First-principles data

Calculations on the SiCF$_8$(411) surface (P$\bar{4}$3m, #215) with r²SCAN+rVV10 yield a surface energy per unit area of 0.1 J m-2.
With DFT-HSE06, we obtain for BeP$_2$ (I$\bar{4}$2d, #122) a theoretical E$_g$ of 1.8 eV.
With DFT-r2SCAN, we obtain for the Ni$_6$CoFe(111) surface (Fm$\bar{3}$m, #225) a surface energy per unit area of 2.2 J m-2.
With DFT-r2SCAN, we obtain for cubic SrMoO3 (Pm-3m) a cell volume per atom of 13 Å3/atom.
With DFT-HSE06, we obtain for Y2O2S (P63/mmc) a largest principal value of the lattice thermal conductivity tensor at room temperature (HSE06, phonon BTE) of 16.47 W/(m·K).
Calculations on LiNi4H5 (I4/m) with DFT-r2SCAN yield a cell volume per atom of 6 Å3/atom.
With DFT-r2SCAN, we obtain for YGeAsO$_6$ (P$\bar{3}$1c, #163) a total magnetic moment per atom of 0.0 μB per atom.
Calculations on GaB$_4$N$_5$ (I$\bar{4}$m2, #119) (temperature: 300, grain: 20) with DFT-r2SCAN yield a largest eigenvalue of κ$_{lat}$ (r2SCAN, phonon BTE, T = 300 K) of 227.66 W/(m·K), a Tr(κ$_L$)/3 of the isotopically pure material at room temperature (BTE, r2SCAN functional) of 215.72 W/(m·K), a four-phonon contribution to the total scattering rate of heat-carrying phonons at room temperature (BTE, r2SCAN) of 1.3 %, a phonon mean-free-path at a normalised accumulated thermal conductivity of 0.5 at room temperature (Peierls–Boltzmann equation, r²SCAN) of 136.1 nm, a κ$_L$ along a at room temperature (BTE, r2SCAN) of 227.66 W/(m·K) and a κ$_{lat}$,b (300 K, BTE, r2SCAN) of 227.66 W/(m·K).
With DFT-r2SCAN, we obtain for Sc3SiSe2 (Immm) a lowest principal value of ρ$_e$-ph at room temperature from the r2SCAN functional of 16.73 uOhm cm, a resistivity ratio of the least conductive to the most conductive direction at the r2SCAN level of 1.28, a Ziman resistivity ρ$_e$-ph at T = 77 K (r²SCAN) of 2.18 uOhm cm, a r2SCAN phonon-limited TCR at room temperature of 0.385 % per K, a Drude transport lifetime τ$_{tr}$ at room temperature of 16.5 fs and a Drude plasma frequency calculated with r2SCAN of 3.93 eV.
Calculations on LiNa$_2$K$_5$Si$_8$ (P2$_1$2$_1$2$_1$, #19) with DFT-r2SCAN yield a largest eigenvalue of κ$_{lat}$ (r2SCAN, phonon BTE, T = 300 K) of 0.54 W/(m·K).
Calculations on Dy$_7$S$_6$F$_9$ (C2/m, #12) (ISPIN = 1) with r²SCAN+rVV10 yield a crystallographic density D$_x$ of 7.59 g/cm3.
With DFT-r2SCAN, we obtain for Co$_{12}$SrB$_6$ (R$\bar{3}$m, #166) a width of the energy window where the principal components of Re ε differ in sign of 0.00 eV, a C*$_{ab}$ of 3, a L* of 80, a CIELAB a* of 0.00, a CIE b* of 3 and a smallest eigenvalue of the plasma frequency tensor of 2.15 eV.
With DFT-r2SCAN, we obtain for Ir$_3$RhO$_8$ (Cmmm, #65) a shear modulus G of 108 GPa and an elastic modulus of 287 GPa.
Calculations on the CoMnGe(101) surface (Pnma, #62) with DFT-r2SCAN yield a work function φ of 4.4 eV.
Calculations on Sc4SiTe3 (P2/c) with DFT-r2SCAN yield a total magnetic moment per atom of 0.0 μB per atom.
Calculations on cubic Dy$_2$O$_3$ with the static χ⁽²⁾, static, by perturbation theory yield a maximum co-polarised NLO coefficient d in the static limit of 0.00 pm/V and a powder-averaged static SHG coefficient of 0.00 pm/V.
Calculations on alpha-MoO$_3$ with rev-vdW-DF2 yield a cell volume per atom of 13 Å3/atom. Experimentally, it has a volume of 12.69 Å³/atom (diffraction).
Calculations on CuPt$_2$ (P$\bar{3}$m1, #164) with optB86b-vdW yield a formation energy from the elements of -0.1 eV atom⁻¹.
With DFT-r2SCAN, we obtain for the hexagonal SnNi$_3$(0001) surface (ISPIN = 1) a work function φ of 4.8 eV.
With Meep, on r²SCAN with the gap of HSE06, we obtain for Mg$_2$SrN$_2$ (P$\bar{3}$m1, #164) a polarization extinction ratio (PER) of the wire grid at 193 nm of 40.9 dB and a transmission of the wire grid at 193 nm of 26 %.
Calculations on Ba3Nb6Si4O26 (P-62m) with DFT-r2SCAN yield a cell volume per atom of 14 Å3/atom. When it is measured, the volume is 14.04 Å³/atom (diffraction).
With DFT-r2SCAN, we obtain for MgY$_3$C (Pm$\bar{3}$m, #221) a compression modulus of 70 GPa.
Calculations on Al$_5$Se$_8$ (R$\bar{3}$m, #166) with r²SCAN+rVV10 yield a formation energy from the elements of -0.9 eV atom⁻¹.
Calculations on Ga$_2$HgSi$_2$Se$_2$ (R$\bar{3}$m, #166) with DFT-HSE06 yield a minimum vertical separation between the two lowest conduction bands near the CBM (HSE06, up to 5 eV) of 0.31 eV and a HSE06 limited electron DOS mass of 0.35 m_e.
With DFT-PBEsol, we obtain for MnTa (Pm$\bar{3}$m, #221) a shear modulus G of 117 GPa and an elastic modulus of 306 GPa.
Calculations on RuRe$_6$W (P$\bar{6}$m2, #187) with DFT-r2SCAN yield a total magnetic moment per atom of 0.0 μB per atom.
With r²SCAN+rVV10, we obtain for TiCu$_2$Na$_2$Se$_4$ (P4$_2$/mcm, #132) a cell volume per atom of 22 Å3/atom.
Calculations on TaLiCs$_2$O$_4$ (Pca2$_1$, #29) with PBE0 yield a total magnetic moment per atom of 0.0 μB per atom.
Calculations on Lu$_5$Tm$_3$O$_{12}$ (R$\bar{3}$, #148) with DFT-HSE06 (remark: 4f levels left out) yield a theoretical E$_g$ of 5.4 eV.
Calculations on AlZnSbTe (Pmn2$_1$, #31) (wavelength: 248) with HSE06 with independent particles yield an α$_{HSE06}$(248 nm) of 152.20 per μm and a HSE06 high-frequency dielectric constant in the independent-particle approximation of 8.20.
Calculations on Hg$_2$Mg (I4/mmm, #139) with DFT-PBEsol yield a shear modulus G of 15 GPa and an elastic modulus of 42 GPa.
With DFT-r2SCAN, we obtain for BiCuO2 (P21/m) a total magnetic moment per atom of 0.0 μB per atom.